Computed values

We ran WC on SnNi3 (space group No. 139) (-3% isotropic strain within the (110) plane) and found that its computed band gap is 0.0 eV. Measurements on unstrained SnNi3 (P63/mmc) find a band gap of 0 eV (metallic, no gap).

We ran DFT-LDA on NiCr4AgS8 (space group No. 216) and found that its computed band gap is 0.0 eV.

We ran hybrid DFT (HSE06) on Zn2MgO3 (space group No. 164) and found that its computed band gap is 3.7 eV. When Zn2MgO3 (alloy, P63mc) is measured, the band gap is 3.99 eV (film, optical transmission).

When PdW8 (space group No. 139) is calculated with HISS, the computed band gap is 0.0 eV.

When ZrScGe4 (space group No. 216) is calculated with r2SCAN-L, the computed band gap is 0.0 eV.

When Hg4SiGe3Te4 (space group No. 156) (-0.75% isotropic strain within the (0001) plane) is calculated with hybrid DFT (HSE06), the computed band gap is 0.0 eV.

When strontium stannate (space group No. 74) is calculated with DFT (r2SCAN), the computed band gap is 2.6 eV. In experiments on SrSnO3 (orthorhombic perovskite, Pnma), the band gap is 4.27 eV (indirect).

When CaSrI4 (space group No. 65) is calculated with GW (G0W0@r2SCAN), the computed band gap is 6.2 eV.